* LuNi4Sn in F-43m: r2SCAN meta-GGA volume 13.9 Å³/atom; vs measured: volume = 14.18 Å³/atom (diffraction)
* langbeinite-type K₂Mg₂Be₃F₁₂: a hybrid's calculation of manganese's light (HSE06 ΔSCF on r2SCAN+U's structure, scaled to measurement) energy of Mn²⁺'s emission 2.20 eV
* ⅔ H + ⅓ Br on Si(111) at −1.5% strain: our DFT code (r2SCAN) ionisation potential 5.14 eV, electron affinity 4.52 eV
* monoclinic sodium aluminum telluride (Na₃AlTe₃) in C2/c: HSE06 hybrid DFT calculated band gap 2.87 eV
* H₃CO–Si(O)(O)–O–Si–SH dimer configuration under an applied strain of +1%: VASP (PBE, initial state) O 1s shift -0.32 eV, Si 2p shift of the left atom 1.66 eV, Si 2p shift of the right atom 0.77 eV
* GaN: GaN with 1 Mg and 1 Zn added, and 2 Ga and 1 N removed, structure 0bb1c9: our DFT code (PBEsol) energy from the start -0.60 eV
* rhombohedral yttrium oxide chloride in R3̄m: HSE06 hybrid DFT calculated band gap 5.79 eV
* Sr3Ir4Sn4 in I-43m, (411) surface: r2SCAN+rVV10 surface energy 1.34 J/m2
* tetragonal Be₄SbTe₂I in I4̄2m: r2SCAN+rVV10 formation energy -0.24 eV/atom
* cubic dilithium tungstate in Fd3̄m: r2SCAN meta-GGA calculated band gap 5.27 eV; vs measured: Li2WO4 (R-3): optical gap = 3.5 eV (indirect allowed Tauc fit, UV-Vis Kubelka-Munk Tauc plot)
* GeO₂ grown in a hydrogen ambient (10^−5 bar, 600 °C, anion share 1) with Ga at a doping level of 10^16.3 cm⁻³ and given a post-growth anneal at 600 °C: HSE (33% exact exchange) defect energies in mass-action equations (remark: hydrogen from H2 or its compound with the anion, whichever gives it the lower chemical potential) Fermi level at 300 K 0.644 eV
* orthorhombic Zr₂GeAs₃ in Pmc2₁: r2SCAN meta-GGA formation energy -0.90 eV/atom
* calcite-type indium(III) borate, O-site N: HSE06 hybrid DFT defect's donor level by HSE06, below the conduction-band bottom 4.70 eV
* crystal of silicon grown at 690 °C with aluminum impurities at a density of 10^20.2 cm⁻³: VASP (PBEsol with hybrid band edges) log10 of the holes per cm³ 19.78, log10 of the solubility per cm³ 18.17, supersaturation 0.637 eV
* monoclinic SrCa(O₂)₂ in C2: r2SCAN meta-GGA net magnetic moment 0.00 μB/atom
* tetragonal yttrium platinum boride (YPt₃B) in P4mm: r2SCAN meta-GGA net magnetic moment 0.00 μB/atom
* tetragonal intermetallic LaPdBi₂(001) surface in P4/nmm: learned potential, on a structure that it relaxed and DFT didn't adsorption energy of C by a learned potential, which relaxed the structure 3.90 eV, adsorption energy of CH3 by a learned potential, which relaxed the structure 0.84 eV, adsorption energy of C less that of CH3 by a learned potential, which relaxed the structure 3.06 eV
* ZnTe grown in a hydrogen ambient (10^0 bar, 1000 °C, anion share 0.75) with Li at a doping level of 10^18.3 cm⁻³ and given a post-growth anneal at 450 °C: our DFT code (r2SCAN) log10 of the solubility per cm³ 20.65, supersaturation -0.812 eV
* cubic potassium tin tungsten oxide (K₂SnWO₆) in Fm3̄m: r2SCAN meta-GGA volume 12.6 Å³/atom
* tetragonal strontium hydride iodide in P4/nmm: vdW-DF3-opt2 net magnetic moment 0.00 μB/atom
* rhombohedral potassium lutetium sulfide in R3̄m: HSE06 hybrid DFT calculated band gap 3.28 eV; vs measured: optical gap = 4.03 eV (at room temperature, by photoluminescence excitation, on Eu-doped single-crystalline platelets)
* BP, doped with 10^19.6 cm⁻³ Be, grown at 1100 °C with anion share 0: our DFT code (r2SCAN) (remark: in holes, at the solubility limit) log10 of the doping limit per cm³ 19.37
* trigonal calcium magnesium fluoride (CaMg₂F₆) in P3̄1m, F vacancy: the study of a defect in DD-RSH-CAM (on r2SCAN's structures) defect's donor level by DD-RSH-CAM, below the conduction-band bottom 3.62 eV, defect's acceptor level by DD-RSH-CAM, above the valence-band top 11.96 eV, defect's deepest level by DD-RSH-CAM, from the nearer band edge 3.62 eV
* Cu film grown at 400 K and 2 ML/s on the Pd(100) substrate strained by −2%: DFT (PBE) terrace barrier 0.634 eV, descent barrier 0.487 eV